Computed values

formula, symmetry, case, measured, theory, volume [A^3/atom]
MgZnSe2, R3m, -2.4% biaxial strain in the (0001) plane, -, r2SCAN, 23.7
Sn4SiGe5, Cm, -, -, r2SCAN+rVV10, 26.7
BaCaOS, #186, -, -, SevenNet-l3i5 (machine-learned potential), 26.5
PbTiF6, #225, -, -, LDA, 19.2
Hf2CrIn, P4/mmm, +0.8% uniaxial strain along [100], -, rev-vdW-DF2, 18.9
BePb3S3Se, #160, -, -, PBEsol, 22.5
Ca4Pd, #221, -, -, LAK, 38.1
Hf2O, #164, -, -, HSE06, 15.3
rutile-type ZrO2, -, -, ZrO2 (P21/c): volume = 11.88 Å³/atom (diffraction), PBEsol, 12.7
SrHgSi, #194, +0.8% uniaxial strain along [0001], -, LDA, 24.1
CH4, #15, -, -, PBEsol+D3(BJ), 7.8
MoPd2, #71, -, -, PBEsol, 14.5
In2Te5, #87, -, In2Te5 (C2/c): volume = 35.19 Å³/atom (diffraction), MACE-MPA-0 (machine-learned potential), 36.8
V6PtAl, #200, -, -, PET-MAD-S 1.6 (machine-learned potential), 13.7
YPd2Ga, Fm-3m, -, -, r2SCAN, 17.8
ordered AgSe0.25S0.75, #6, -, -, PET-OMat-S (machine-learned potential), 20.8